DFT results

Crystal & Symmetry & Case & Theory & Remark & Result & observed \\
\hline
C2 Si1 Ti1 & P63mc & In substituting for Si (In_Si), 1 out of 8 & PET-MAD-S 1.6 (machine-learned potential) & - & substitution energy 2.97 eV & - \\
Mg2 Sb2 Zn1 & P3m1 & neutral Zn vacancy defect (Vac_Zn), 45-atom cell, μ_i = μ_i(pure element) & r2SCAN+D3(BJ)+SOC & doubtful: it includes the strain energy of another functional's geometry & formation energy E_f 0.82 eV & - \\
B2 Ge1 Mg1 O6 & R-3 & neutral O vacancy defect (Vac_O), supercell of 40 atoms & DSH & - & calculated largest spacing between adjacent energy levels near the Fermi level 6.869 eV; calculated ε(lowest unoccupied) − ε(highest occupied) 6.869 eV & - \\
O2 Pb1 Pd1 & Imma & - & r2SCAN & - & lattice parameter a 5.464 Å; unit-cell edge length b 9.456 Å; c-axis lattice parameter 4.714 Å & a = 5.463, b = 9.46, c = 4.66 Å (diffraction, on the paper's own axes) \\